YZrZn intermetallic (Cmcm), Hf_Zr, on 1 of 12 sublattice sites | DFT-r2SCAN | lattice constant a 3.409 Å | lattice constant b 15.95 Å | lattice constant c 5.004 Å | mean distance from the doped site to its 12 nearest neighbours 3.226 Å | change in volume per atom -0.183 %
In6NP3As2 (Cm), Ga_In (site 4 of 6), with 16.7% gallium | DFT-PBEsol | lattice constant a 14.94 Å | lattice constant b 4.206 Å | lattice constant c 9.740 Å | mean distance from the doped site to its 4 nearest neighbours 2.502 Å | change in volume per atom 0.529 %
lead tin mercury selenide (Pb3Sn2HgSe6) (P-1), Al_Pb (site 2 of 2), on 1 of 9 sublattice sites | DFT-PBEsol | lattice constant a 4.200 Å | lattice constant b 8.425 Å | lattice constant c 9.462 Å | mean distance from the doped site to its 6 nearest neighbours 2.690 Å | change in volume per atom -0.768 %
α-P3N5 (C2/c), Ge_P (site 1 of 2), on 1 of 12 sublattice sites | DFT-r2SCAN | lattice constant a 8.173 Å | lattice constant b 5.876 Å | lattice constant c 9.283 Å | mean distance from the doped site to its 4 nearest neighbours 1.784 Å | change in volume per atom 2.095 %
calcium ruthenium oxide (Ca2Ru2O7) (I4_1/amd), Pb_Ru, on 1 of 8 sublattice sites | DFT-r2SCAN | lattice constant a 7.255 Å | lattice constant c 10.28 Å | mean distance from the doped site to its 6 nearest neighbours 2.159 Å | change in volume per atom 2.553 %
Pt9ZnSn2 intermetallic (P4/mmm) | DFT-r2SCAN | lattice constant a 3.982 Å | lattice constant c 11.94 Å
chalcopyrite MgSiP2, Br_P, on 1 of 32 sublattice sites | DFT-r2SCAN | lattice constant a 5.716 Å | lattice constant c 10.30 Å | change in volume per atom 0.861 %
Sc3SiC (Pm-3m), Al_Si, on 1 of 7 sublattice sites | DFT-r2SCAN | lattice constant a 4.430 Å | mean distance from the doped site to its 12 nearest neighbours 3.147 Å | change in volume per atom 0.771 %
sodium gold oxide (NaAuO2) (P2_1/m), K_Na, on 1 of 8 sublattice sites | DFT-PBEsol | lattice constant a 3.717 Å | lattice constant b 5.899 Å | lattice constant c 5.944 Å | mean distance from the doped site to its 6 nearest neighbours 2.657 Å | change in volume per atom 4.146 %
MnGaGe (P4/nmm), Pb substituting for Ga, 1 in 8 | DFT-r2SCAN | lattice constant a 4.099 Å | lattice constant c 5.951 Å | mean distance from the doped site to its 9 nearest neighbours 2.893 Å | change in volume per atom 4.106 %
barium rhodium germanide (BaRhGe3) (I4mm) | DFT-r2SCAN | lattice constant a 4.540 Å | lattice constant c 10.30 Å | density 7.167 g/cm³ | mean distance to the nearest neighbour 2.673 Å | shortest distance between two atoms 2.501 Å [measured: a = 4.524, c = 10.274 Å]
Ti2TaZn intermetallic (P4/mmm) | DFT-r2SCAN | lattice constant a 3.205 Å | lattice constant c 6.451 Å | density 8.575 g/cm³ | mean distance to the nearest neighbour 2.772 Å | shortest distance between two atoms 2.764 Å